| formula | space group | system | method | remark | result | experiment |
|---|---|---|---|---|---|---|
| Mo3WN4 | P-6m2 | - | DFT (PBEsol) | - | lowest optical phonon at the zone centre (negative if imaginary) 124.1 cm⁻¹ | - |
| Cd5HgTe6 | P31m | - | DFT (PBEsol) | - | electron effective mass 0.04 electron masses | - |
| NiZn8 | I4/mmm | on the lattice of NiAg8 | SOGGA | - | density of states within about 0.2 eV of the Fermi level 0.413 states/eV per atom | - |
| WC-type MoN | P-6m2 | - | PET-OMAD-S (machine-learned potential) | - | shear modulus (Hill average) 120.4 GPa; Young's modulus (Hill average) 321.8 GPa; elastic constant C11 484.9 GPa; elastic constant C12 194.9 GPa; elastic constant C13 259.8 GPa; elastic constant C33 565.7 GPa | MoN (P63mc): shear modulus 190 GPa (ultrasonic sound velocities) |
| V2Al | Cmcm | at 6 GPa | PET-OMat-S (machine-learned potential) | without LO-TO splitting | highest zone-center phonon 402 cm⁻¹ | - |
| Mg2In3 | R-3m | - | r2SCAN meta-GGA | without LO-TO splitting | highest zone-center phonon 235 cm⁻¹ | - |
| Ru3P2 | P-3m1 | - | DFT-LDA | - | density of states within about 0.2 eV of the Fermi level 0.515 states/eV per atom | - |
| Sn3GeS4 | Pm | - | r2SCAN+rVV10 | - | density 4.872 g/cm³; mean distance to the nearest neighbour 2.552 Å; lattice constant a 4.439 Å; lattice constant b 3.873 Å; lattice constant c 11.04 Å; β of the conventional cell 90.11 ° | - |
| La2CoSn | R3m | +1.6% biaxial strain in the (11-20) plane | r2SCAN meta-GGA | - | lattice constant a 4.659 Å; lattice constant c 16.85 Å; density 7.272 g/cm³; mean distance to the nearest neighbour 2.881 Å; shortest distance from La to its first shell of neighbours 3.020 Å; longest distance from La to its first shell of neighbours 3.825 Å | - |
| CsVP2 | Fd-3m | - | DFT (PBEsol) | - | formation energy -0.32 eV per atom | - |
| La2PdIrMg4 | Amm2 | - | DFT (PBEsol) | - | bulk modulus 62 GPa | - |
| SiS2 | P21/c | - | SCAN+rVV10 | - | formation energy -0.82 eV per atom | SiS2 (Ibam): formation enthalpy -250.6 kJ/mol (298 K) |
| CuAlSe2 | R3m | - | r2SCAN+D3(BJ) | - | density of states within about 0.2 eV of the Fermi level 0.055 states/eV per atom; energy relative to the I-42d structure 100.0 meV/atom | - |
| chalcopyrite AgAlSe2 | I-42d | - | HISS+SOC | - | calculated smallest direct gap 2.732 eV | band gap 2.55 eV |
| Cs2MoOBr5 | I4mm | - | HSE06 hybrid DFT | - | calculated band gap 2.50 eV | - |
| Zr2AuZn | P4mm | - | rSCAN | - | density of states within about 0.2 eV of the Fermi level 0.356 states/eV per atom; mean Fermi velocity 5.128 10⁵ m/s | - |